compound & space group & case & expt. & functional & volume [Å³ per atom] \\
\hline
SiSn & No. 186 & - & - & AM05 & 27.0 \\
wurtzite GaN & P63mc & -2.25% biaxial strain in the (0001) plane & unstrained GaN (P63mc): volume = 11.52 Å³/atom (diffraction) & Stillinger-Weber (force field) & 11.1 \\
Ru2GeTa & P4/mmm & - & - & DFT-PBEsol & 14.5 \\
NbRh₃ & No. 221 & - & volume = 14.34 Å³/atom (diffraction) & SCAN & 14.3 \\
cubic lanthanum dihydride & - & - & volume = 15.00 Å³/atom (diffraction) & DFT (LDA) & 14.3 \\
delta′-NbN & P63/mmc & at 4 GPa & NbN (P63/mmc) at ambient pressure: volume = 10.55 Å³/atom (diffraction) & RPBE & 10.9 \\
NaAlSi & No. 129 & - & volume = 21.03 Å³/atom (diffraction) & DFT-PBEsol & 20.5 \\
Li & Im-3m & - & volume = 21.05 Å³/atom (20 K, diffraction) & DFT-PBE & 20.3 \\
zinc-blende beryllium selenide & No. 216 & - & - & MACE-MPA-0 (machine-learned potential) & 17.8 \\
α-calcium fluoride & - & - & volume = 13.58 Å³/atom (diffraction) & DFT-PBEsol & 13.3 \\
RbO₃I & No. 160 & - & RbO3I (Pm-3m): volume = 18.47 Å³/atom (diffraction) & PBE+D3(BJ) & 18.7 \\
indium phosphide & - & -2.4% uniaxial strain along [111] & unstrained InP (F-43m): volume = 25.27 Å³/atom (diffraction) & SevenNet-l3i5+D3(BJ) (machine-learned potential) & 25.3 \\
VZn₃ & No. 221 & - & volume = 14.24 Å³/atom (diffraction) & DFT-PBEsol & 13.3 \\
CsCl-type SbIn & - & - & SbIn (F-43m): volume = 33.85 Å³/atom (diffraction) & LAK & 29.2 \\
B1 strontium sulfide & - & at 2 GPa & SrS (Fm-3m) at ambient pressure: volume = 27.14 Å³/atom (diffraction) & CHGNet 0.3.0 (machine-learned potential) & 26.7 \\
TaHfC₂ & No. 123 & - & - & DFT-PBEsol & 11.5 \\
L11 PtCu & No. 166 & - & - & SevenNet-0 (machine-learned potential) & 14.0 \\
Pb2SnS2Se & P-3m1 & - & - & DFT (LDA) & 25.1 \\
ScCuS₂ & No. 156 & - & volume = 18.40 Å³/atom (diffraction) & DFT (LDA) & 17.0 \\
NaSnAs & P63mc & - & - & PET-OMAD-S (machine-learned potential) & 26.8 \\
antifluorite magnesium germanide & - & at 3 GPa & - & DFT-PBEsol & 20.4 \\
YInN2 & P3m1 & - & - & DFT-PBEsol & 16.5 \\
delafossite ScCuO₂ & No. 166 & - & volume = 12.75 Å³/atom (diffraction) & PET-MAD-S 1.6 (machine-learned potential) & 12.7 \\
O3-sodium cobalt oxide & - & - & - & DFT-PBE & 9.7 \\
rock-salt scandium arsenide & - & - & volume = 20.39 Å³/atom (diffraction) & DFT-r2SCAN & 20.5 \\
Li₂PtAl & No. 216 & - & volume = 13.47 Å³/atom (diffraction) & DFT (LDA) & 13.1 \\
Li₄SeS & No. 123 & - & - & DFT-PBE & 16.9 \\
Ca3PCl3 & Pm-3m & +3% biaxial strain in the (001) plane & unstrained Ca3PCl3 (Pm-3m): volume = 26.22 Å³/atom (diffraction) & PET-MAD-S 1.6+D3(BJ) (machine-learned potential) & 27.2 \\
A15 Mo3Ge & Pm-3n & - & - & BLYP & 16.0 \\
KLiSe & No. 129 & +1.5% biaxial strain in the (110) plane & unstrained KLiSe (P4/nmm): volume = 24.62 Å³/atom (diffraction) & DFT-PBEsol & 24.3 \\
V & Im-3m & +0.75% biaxial strain in the (110) plane & unstrained V (Im-3m): volume = 13.94 Å³/atom (diffraction) & DFT-PBEsol & 13.0 \\
InAuPdSn & No. 156 & - & - & DFT-r2SCAN & 21.2 \\